Calculated properties

rock-salt PbTe (Fm-3m), (001) surface, 19.3 Å film; optB88-vdW; calculated energy band gap 1.05 eV; vs lab value: bulk PbTe (rock salt, Fm-3m): band gap 0.19 eV (4 K, earlier experiment)
ScVMnCo(110) surface (P4mm), 4.1 Å film; GGA-PBEsol (remark: doubtful); density of states N(E) averaged over approximately EF ± 0.2 eV 1.044 states/eV per atom
InGaAlN3 (P3m1), neutral v(Al) center (site 2 of 2), 36-atom cell, from the pure elements; GGA-PBE (remark: doubtful: it includes the strain energy of another functional's geometry); E_form 8.48 eV
fluorite-type PtAl2; GGA-PBE; density of states N(E) averaged over approximately EF ± 0.4 eV 0.391 states/eV per atom
NiAs-type SnCu(10-10) surface, 10.7 Å film; LDA (remark: doubtful: it includes the strain energy of another functional's geometry); surface energy γ 1.02 J/m²
NbRu2Ti (Fm-3m); GGA-PBE (remark: doubtful); density of states N(E) averaged over approximately EF ± 0.2 eV 0.831 states/eV per atom
LaZn2InAs(100) surface (P4/nmm), 7.1 Å film; GGA-PBE; work function Φ 3.92 eV
sphalerite ZnSe, neutral v(Se) center, 32-atom cell, Se-rich; GGA-PBEsol; E_form 3.72 eV
GaAlSb2 (C2/m), neutral Ga(Sb) center, 32-atom cell; r²SCAN; density of states N(E) averaged over approximately EF ± 0.4 eV 0.365 states/eV per atom
NbP2(100) surface (C2/m), 11.6 Å film; rev-vdW-DF2; surface energy γ 2.47 J/m²
CaMgF4 (Pmmn); r²SCAN; calculated energy band gap 7.18 eV
fcc Ti(001) surface, 4.1 Å film; r²SCAN; work function Φ 4.06 eV; vs lab value: Ti (P63/mmc): work function 4.3 eV
PbSnI4, isolated sheet; GGA-PBEsol; calculated energy band gap 2.02 eV
Hf3ZrO8 (Pmm2), N(O) center (site 2 of 6), 1 in 16; r²SCAN; calculated largest Eg near the Fermi energy 2.820 eV; calculated energy gap between occupied and unoccupied states 0.932 eV
Li3TlTeSe2 (P4/mmm); GGA-PBEsol; bulk elastic modulus 36 GPa
SiO2 (P1), Bi(Si) center (site 3 of 4), 12.5% Bi; GGA-PBE; net μ_spin per cell 1 μB; largest atomic spin magnetic moment 0.276 μB
In3TeSeS(11-20) surface (P3m1), 4.1 Å film; GGA-PBE; calculated energy band gap 0.00 eV
Pb2TiNbO6 (P4/mmm), F(O) center (next to 1 Nb and 1 Ti), 1 in 18; GGA-PBEsol (remark: doubtful); ΔE_sub 0.33 eV
δ-AuSn (P63/mmc), (10-10) surface, 7.6 Å film; GGA-PBE; surface energy γ 0.54 J/m²
NbMo2 (Fmmm), (010) surface, 6.8 Å film; GGA-PBE (remark: doubtful: it includes the strain energy of another functional's geometry); surface energy γ 2.69 J/m²
Sn4SSe7 (Pm), neutral v(Sn) center (site 1 of 4), 24-atom cell, from the pure elements; optB88-vdW (remark: doubtful: it includes the strain energy of another functional's geometry); E_form 2.58 eV
HfTi2N3 (P-3m1), vanadium on the Ti site, 1 in 8; GGA-PBEsol; ΔE_sub 1.60 eV
IrBi2(010) surface (P21/c), 3.4 Å film; r2SCAN+SOC (remark: doubtful: it includes the strain energy of another functional's geometry); surface energy γ 0.71 J/m²
TiAu2(001) surface (I4/mmm), 16.9 Å film; GGA-PBE; density of states N(E) averaged over approximately EF ± 0.2 eV 0.892 states/eV per atom; near-EF spin polarization 23.87 %; largest atomic spin magnetic moment 0.565 μB